Computed values

DFT (PBEsol) predicts that Br$_8$CdLi$_3$Na$_3$ (C2/m) ((100)-plane biaxial strain: +1.5%) has an a-axis lattice constant of 11.41 Å, a cell parameter along the b axis of 11.57 Å, a unit-cell edge length c of 8.094 Å, a density ρ of 3.705 g/cm³, a mean nearest-neighbour (NN) spacing of 2.810 Å and a min. Li–1NN distance of 2.770 Å.

DFT (PBE) predicts that AgAl (P-6m2) has a volume of 16.9 Å3/atom. In the lab, AgAl (R-3m) shows a volume of 17.18 Å³/atom (diffraction).

DFT (PBE) predicts that phenacite-type Ge$_3$N$_4$ has a volume of 12.7 Å3/atom.

DFT (PBE) predicts that tetragonal KNbO$_3$ (-2.4% biaxial strain parallel to (001), zero out-of-plane strain) has a computed bandgap energy of 1.69 eV.

HSE06@PBE gives Mg$_5$O$_6$Zn (Cmmm) (pressure: 2.5 GPa) a computed minimum direct energy gap of 5.756 eV.

r2SCAN+rVV10 gives GeO$_6$Si$_2$ (C222) a computed minimum direct energy gap of 5.278 eV.

HSE06@PBE predicts that F$_4$HgRb$_2$ (I4/mmm) (pressure: 1 GPa) has a computed bandgap energy of 3.61 eV.

PBE+D3(BJ) predicts that BiSe$_4$V (P-6m2) (+4.5% shear, axes [11-20] and [0001]) has a magnetic moment per atom of 0.16 μB per atom.

DFT (PBE) predicts that BaO$_6$PbSn$_2$ (Pmm2) has a volume of 14.5 Å3/atom.

PBE+D3(BJ) predicts that Mo$_2$SSe$_7$W$_2$ (Cm) ((100)-plane biaxial strain: -1.5%) has a volume of 19.0 Å3/atom.

MACE-MPA-0 (machine-learned potential) gives rhombohedral AgBiSe$_2$ (R-3m) (+2.4% [11-20] uniaxial strain) a lowest zone-centre optic mode frequency (negative when imaginary) of 48.76 cm⁻¹.

r2SCAN meta-GGA predicts that F$_2$HNa (R-3m) (-1.2% [0001] uniaxial strain) has a volume of 11.4 Å3/atom. Experimentally, unstrained F2HNa (R-3m) has a volume of 11.98 Å³/atom (diffraction).

DFT-LDA gives CGe$_2$Si (P3m1) (pressure: 0.5 GPa) a mean density of states in a window of roughly ±0.2 eV centred on E$_F$ of 0.412 states/eV per atom and an average band velocity magnitude at E$_F$ of 6.528 10⁵ m/s.

rSCAN predicts that CoNiSi (F-43m) (at the lattice parameters of PtNiSi) has a mean density of states in a window of roughly ±0.2 eV centred on E$_F$ of 1.098 states/eV per atom, an average band velocity magnitude at E$_F$ of 2.925 10⁵ m/s, a spin polarisation near the Fermi level of -60.92 % and a highest spin moment of any atom of 1.909 μB.

SevenNet-0 (machine-learned potential) predicts that cubic perovskite O$_3$PbTi has a G$_{Hill}$ of 83.92 GPa, a Young's modulus (Voigt–Reuss–Hill average) of 216.2 GPa, a C11 of 279.8 GPa, a C12 of 115.1 GPa and a C44 of 85.00 GPa. Experiment gives it a C11 of 234 GPa (cubic paraelectric, 783 K) and a C44 of 62 GPa (cubic paraelectric, 783 K). Experiment gives O3PbTi (P4mm) a Young's modulus of 81 GPa (298 K).

DFT (PBE) predicts that Sc2InAlO6 (R3) (-2% biaxial strain in the (0001) plane) has a m$_e$* of 0.47 m_0.

rev-vdW-DF2 gives CdO$_2$Sn (P4mm) (pressure: 3 GPa) (remark: without LO-TO splitting) a highest phonon wavenumber at q = 0 (without LO–TO splitting) of 465 cm⁻¹.

PET-MAD-S 1.6+D3(BJ) (machine-learned potential) predicts that HfOS (P2$_1$3) ((001)-plane biaxial strain: -0.75%) has a volume of 15.0 Å3/atom.

rev-vdW-DF2 gives PbSe (Cmcm) (at 4 GPa) an a-axis lattice constant of 4.163 Å, a cell parameter along the b axis of 11.49 Å, a unit-cell edge length c of 4.405 Å, a density ρ of 9.025 g/cm³, a mean nearest-neighbour (NN) spacing of 2.820 Å and a min. Se–1NN distance of 2.820 Å. As measured, PbSe (clausthalite, Fm-3m) at ambient pressure has a density of 8.1 g/cm³ (288 K).

PET-MAD-S 1.6 (machine-learned potential) predicts that Ti$_2$W$_5$ (Fmmm) (+0.75% [001] uniaxial strain) has a strain-induced change in total energy of 0.584 meV per atom and a tension-positive uniaxial stress of 1.571 GPa.

DFT (PBEsol) gives BaC$_2$O$_6$Zn (R-3m) a density ρ of 4.421 g/cm³, a mean nearest-neighbour (NN) spacing of 1.532 Å, an a-axis lattice constant of 5.017 Å, a unit-cell edge length c of 16.68 Å and an avg. NN distance at the Zn site (6 neighbors) of 2.069 Å.

PET-OMat-S (machine-learned potential) gives a freestanding sheet of Te$_4$TiZr (biaxial in-plane strain ε = +1.2%) a strain-induced change in total energy of 1.953 meV per atom and a mean in-plane stress (σ$_{xx}$ + σ$_{yy}$)/2 (negative in compression) of 0.597 N/m.

PET-OMAD-S (machine-learned potential) gives a freestanding sheet of S$_4$WZr (uniaxially strained in-plane by +0.5%, normal to a shortest lattice vector) a strain-induced change in total energy of 0.202 meV per atom and an in-plane uniaxial stress (+ tensile, − compressive) of 0.401 N/m.

DFT (PBEsol) predicts that Al$_2$BN$_4$Sc (P3m1) has a m$_e$* of 0.78 m_0.